DFT results

Formula	Symmetry	Functional	Remark	Result	experiment
β-zirconium diiodide	-	r²SCAN+rVV10//rev-vdW-DF2	not checked against measurements	E_f (from solid Zr and I₂ gas) -1.32 eV atom⁻¹	-
δ-Al3Ni2	P-3m1, trigonal	optB88-vdW//rev-vdW-DF2	-	E_f -0.65 eV atom⁻¹	formation enthalpy -282.4 kJ/mol (hexagonal, 298 K)
titanium trialuminide (TiAl3)	I4/mmm, tetragonal	PBEsol on rescaled r²SCAN geometries	-	E_f -0.40 eV atom⁻¹	TiAl3 (γ, I4/mmm): formation enthalpy -142.3 kJ/mol
HfCl4	P2/c	optB88-vdW//rev-vdW-DF2	not checked against measurements; has imaginary modes	E_f -2.08 eV atom⁻¹	formation enthalpy -991 kJ/mol
FeB-type titanium monosilicide	Pnma, orthorhombic	optB88-vdW//rev-vdW-DF2	-	E_f -0.70 eV atom⁻¹	formation enthalpy -39.2 kcal/mol (298 K)
L12 ZnPt3	-	r²SCAN+rVV10//rev-vdW-DF2	not checked against measurements	E_f -0.36 eV atom⁻¹	-
titanium carbide (TiC)	Fm-3m, cubic	RPBE on r²SCAN geometries	-	E_f (against diamond) -0.88 eV atom⁻¹	-
RuO2	P42/mnm	PBEsol on rescaled r²SCAN geometries	run without spin, though r2SCAN would give the crystal moments	E_f -1.11 eV atom⁻¹	formation enthalpy -305.1 kJ/mol, or -1.054 eV/atom (298 K, Kubaschewski thermochemical tables)
B2 ZnZr	-	rev-vdW-DF2	not checked against measurements	E_f -0.30 eV atom⁻¹	-
zirconium triiodide (ZrI3)	P63/mcm, hexagonal	rev-vdW-DF2	not checked against measurements; has imaginary modes	E_f (from solid Zr and I₂ gas) -1.27 eV atom⁻¹	-
B2 AlIr	-	optB88-vdW//rev-vdW-DF2 in VASP	-	E_f -0.95 eV atom⁻¹	formation enthalpy -185 kJ/mol (give or take 0.018, by direct synthesis calorimetry)
Ti4P3	I-43d, cubic	rev-vdW-DF2	not checked against measurements	E_f (from solid Ti and black phosphorus) -1.21 eV atom⁻¹	-
hafnium nitride (HfN)	Fm-3m, cubic	optB86b-vdW on r²SCAN geometries	-	E_f -1.88 eV atom⁻¹	formation enthalpy -88.2 kcal/mol (B1, 298 K)
RuP	Pnma	RPBE//rev-vdW-DF2	not checked against measurements; has imaginary modes	E_f (from solid Ru and black phosphorus) -0.56 eV atom⁻¹	-
orthorhombic WO2	Pnma	optB88-vdW//rev-vdW-DF2	not checked against measurements	E_f -2.18 eV atom⁻¹	WO2 (monoclinic, P21/c): formation enthalpy -589.5 kJ/mol (298 K)
Ti3O	P-31c, trigonal	rev-vdW-DF2	not checked against measurements	E_f -1.50 eV atom⁻¹	-
PtAl2	Fm-3m	RPBE on rescaled r²SCAN geometries	-	E_f -0.89 eV atom⁻¹	formation enthalpy -252 kJ/mol, or -0.8706 eV/atom (quoted from the de Boer and Pretorius compilations)
CoSb2-type rhodium diphosphide	-	rev-vdW-DF2	not checked against measurements	E_f (from solid Rh and black phosphorus) -0.68 eV atom⁻¹	-
Zn3V	Pm-3m, cubic	rev-vdW-DF2	not checked against measurements	E_f -0.05 eV atom⁻¹	-
HfB2	P6/mmm	PBEsol on r²SCAN geometries	-	E_f -1.08 eV atom⁻¹	formation enthalpy -336.1 kJ/mol (298 K)
hexagonal dinickel phosphide	-	r²SCAN+rVV10//rev-vdW-DF2	not checked against measurements	E_f (from solid Ni and black phosphorus) -0.50 eV atom⁻¹	-
Al3Zr5	I4/mcm, tetragonal	rev-vdW-DF2	-	E_f -0.38 eV atom⁻¹	formation enthalpy -384 kJ/mol, or -0.4975 eV/atom (Knudsen effusion)
hexagonal palladium silicide	-	RPBE//rev-vdW-DF2	counts from a falsely ferromagnetic state of an element	E_f -0.67 eV atom⁻¹	formation enthalpy -240 kJ/mol, or -0.828 eV/atom (298 K)
MoO2I2	C2/c, monoclinic	RPBE//rev-vdW-DF2	not checked against measurements; has imaginary modes	E_f (from solid Mo and O₂ gas and I₂ gas) -1.05 eV atom⁻¹	-